Computed values

Within r2SCAN meta-GGA, Lu6MnBi2 (P-62m) is found to have a mean atomic volume of 26.6 A^3/atom. Cs2 Sb3 Tl1 (R3m, #160) was studied in DFT (PBEsol), where its mean atomic volume equals 37.9 A^3/atom. Within r2SCAN+U, Li3 O6 Ti1 V2 (C2/m, #12) is found to have a mean atomic volume of 9.0 A^3/atom. Within r2SCAN+rVV10, Al1 B1 Cu2 S4 (I4̄2m, #121) is found to have a mean atomic volume of 16.0 A^3/atom. Be5 Fe1 (P3̄m1, #164) was studied in r2SCAN meta-GGA, where its mean atomic volume equals 8.4 A^3/atom. Zr3NbCdAl2 (Pmmm) was studied in r2SCAN meta-GGA, where its mean atomic volume equals 19.5 A^3/atom. Co1 Li3 Ni1 O5 (P1̄, #2) was studied in r2SCAN+U, where its mean atomic volume equals 8.0 A^3/atom. Within r2SCAN meta-GGA, Cs4NiO2Br3 (P-1) is found to have a mean atomic volume of 37.3 A^3/atom. Cl3 Cs1 Sc1 (P6₃/mmc, #194) was studied in r2SCAN meta-GGA, where its mean atomic volume equals 29.0 A^3/atom. Experimentally, it has a volume of 28.28 Å³/atom (diffraction). Co1 Os1 Ta1 (P6₃/mmc, #194) was studied in r2SCAN meta-GGA, where its mean atomic volume equals 13.8 A^3/atom. Within DFT (PBE), Ba1 Bi2 K1 O6 (Fm3̄m, #225) is found to have a mean atomic volume of 16.2 A^3/atom. Ac3 As5 Hf1 (P6₃/m, #176) was studied in r2SCAN meta-GGA, where its mean atomic volume equals 26.5 A^3/atom. Ac1 O4 Rb1 Sn1 (I4mm, #107) was studied in r2SCANh, where its mean atomic volume equals 15.7 A^3/atom. Al2 H2 Sr1 (P3̄m1, #164) was studied in r2SCAN meta-GGA, where its mean atomic volume equals 16.9 A^3/atom. Experiment gives Al2 H2 Sr1 (P-3m1) a volume of 16.75 Å³/atom (diffraction). lithium borocarbide (P6₃/mmc, #194) was studied in HSE06 hybrid DFT, where its mean atomic volume equals 7.5 A^3/atom. Within r2SCAN+rVV10, VCl₂·H₂O (Cmcm, #63) is found to have a mean atomic volume of 16.5 A^3/atom. At1 Au1 O2 (C2/m, #12) was studied in r2SCAN+D4, where its mean atomic volume equals 18.4 A^3/atom. Ag2 Cl4 Fe1 (I4̄2m, #121) was studied in r2SCAN+U, where its mean atomic volume equals 28.1 A^3/atom. Within r2SCAN+U+rVV10, K2MnAuF8 (C2/m) is found to have a mean atomic volume of 15.1 A^3/atom. Cl1 La1 Se1 (P6̄2m, #189) was studied in DFT (PBE), where its mean atomic volume equals 25.5 A^3/atom. Within r2SCAN+rVV10, AuAlS2 (Fdd2) is found to have a mean atomic volume of 21.1 A^3/atom. PrPtSi (P63/mmc) was studied in DFT (PBE), where its mean atomic volume equals 22.0 A^3/atom. Within r2SCAN meta-GGA, Ag1 Li1 Sr2 (Fm3̄m, #225) is found to have a mean atomic volume of 32.6 A^3/atom. LiScSi2O6 (Pbcn) was studied in r2SCAN meta-GGA, where its mean atomic volume equals 11.1 A^3/atom. Measurements on LiScSi2O6 (C2/c) find a volume of 11.02 Å³/atom (diffraction). Within r2SCAN+U, Ag1 Fe3 O6 (P3̄1m, #162) is found to have a mean atomic volume of 12.2 A^3/atom. Within DFT (PBE), PbTiO3 (Fd-3m) is found to have a mean atomic volume of 13.8 A^3/atom. Experiment gives PbTiO3 (P4mm) a volume of 12.62 Å³/atom (298 K, diffraction). Within rev-vdW-DF2, Ac2SnI2 (R-3m) is found to have a mean atomic volume of 43.5 A^3/atom. RbGd2CuSe4 (Cmcm) was studied in r2SCAN meta-GGA, where its mean atomic volume equals 26.9 A^3/atom. In the lab, it shows a volume of 26.63 Å³/atom (diffraction). Within r2SCAN meta-GGA, Cr2BeB3 (P63/mmc) is found to have a mean atomic volume of 7.4 A^3/atom. Au1 Pt2 Y1 (P4/mmm, #123) was studied in r2SCAN meta-GGA, where its mean atomic volume equals 17.8 A^3/atom. Within r2SCAN meta-GGA, Li4Al3H13 (P-43m) is found to have a mean atomic volume of 22.8 A^3/atom. lithium zinc orthogermanate (Pc, #7) was studied in r2SCAN meta-GGA, where its mean atomic volume equals 10.8 A^3/atom.